In experiments on Ni3Ti (P63/mmc), the volume is 11.67 Å³/atom (diffraction). r2SCAN gives eta-Ni<sub>3</sub>Ti (P6<sub>3</sub>/mmc) a volume of 11 Å³ per atom. r2SCANh predicts that YBiO3 (R3c) has a volume of 16 Å³ per atom. r2SCAN gives Al<sub>2</sub>InSc<sub>2</sub> (P4/mbm) a volume of 20 Å³ per atom. r2SCAN gives VNb<sub>2</sub>C<sub>2</sub> (C2/m) a volume of 12 Å³ per atom. r2SCAN gives Be<sub>3</sub>BaO<sub>4</sub> (P-62c) a volume of 11 Å³ per atom. r2SCAN predicts that V<sub>2</sub>TlCl<sub>8</sub> (P-1) has a volume of 25 Å³ per atom. r2SCAN+rVV10 gives 1T-ZrTe<sub>2</sub> (P-3m1) a volume of 31 Å³ per atom. r2SCAN predicts that Ni5ZnAl2 (Cmmm) has a volume of 11 Å³ per atom. r2SCAN gives HfSe3 (P21/m) a volume of 24 Å³ per atom. r2SCAN predicts that In<sub>3</sub>ZnCo<sub>2</sub>Sc<sub>3</sub> (P-62m) has a volume of 19 Å³ per atom. r2SCAN gives BiAlCdTe (Pca2<sub>1</sub>) a volume of 34 Å³ per atom. As measured, Na2CoGeO4 (Pc) has a volume of 13.38 Å³/atom (diffraction). r2SCAN+U predicts that Na2CoGeO4 (Pmn2_1) has a volume of 13 Å³ per atom. When ZrSi2 (Cmcm) is measured, the volume is 16.79 Å³/atom (diffraction). r2SCAN predicts that C49 ZrSi<sub>2</sub> has a volume of 17 Å³ per atom. Experiment gives In5AgSe8 (P-42m) a volume of 27.86 Å³/atom (diffraction). r2SCAN+rVV10 gives In<sub>5</sub>AgSe<sub>8</sub> (P-42m) a volume of 28 Å³ per atom. r2SCAN predicts that Ge<sub>3</sub>As<sub>2</sub>O<sub>9</sub> (P6<sub>3</sub>/m) has a volume of 15 Å³ per atom. r2SCAN predicts that RuGdCa<sub>2</sub>O<sub>6</sub> (P2<sub>1</sub>/c) has a volume of 13 Å³ per atom.